Simulation summary

## Hf6RhRu in I4/mmm
MS-PBEl results
cell volume per atom: 19.2 Å³ per atom

## Pb2Hg4SSe5 in P3m1
PET-OMat-S (machine-learned potential) results
cell volume per atom: 33.0 Å³ per atom

## ordered Na0.8Cs0.2H in R-3m
PET-MAD-S 1.6 (machine-learned potential) results
cell volume per atom: 17.0 Å³ per atom

## La2NiSi3 in P-62m
r2SCAN meta-GGA results
cell volume per atom: 20.6 Å³ per atom

## Xe in P6_3/mmc, pressurized to 6 GPa
r2SCAN+D3(BJ) results
cell volume per atom: 39.1 Å³ per atom

## C3In2N6 in C2/m
DFT (PBEsol) results
cell volume per atom: 11.5 Å³ per atom

## Ga3Hf5 in P4/mmm
N12 results
cell volume per atom: 18.8 Å³ per atom
expt.: Ga3Hf5 (P63/mcm): volume = 19.48 Å³/atom (diffraction)

## LaAgS in P4/nmm
DFT (PBEsol) results
cell volume per atom: 25.4 Å³ per atom

## MgN2V in R-3m, AFM stacking of FM (0001) layers
DFT (PBEsol) results
cell volume per atom: 9.0 Å³ per atom

## BiSb3Te6 in C2/m, C2/m configuration, 37% heteroatomic pairs
PET-OMat-S (machine-learned potential) results
cell volume per atom: 33.7 Å³ per atom

## AsCSc3 in Cmcm
PET-OMat-S (machine-learned potential) results
cell volume per atom: 17.4 Å³ per atom

## P4S7Sn in P-3m1
r2SCAN+rVV10 results
cell volume per atom: 18.4 Å³ per atom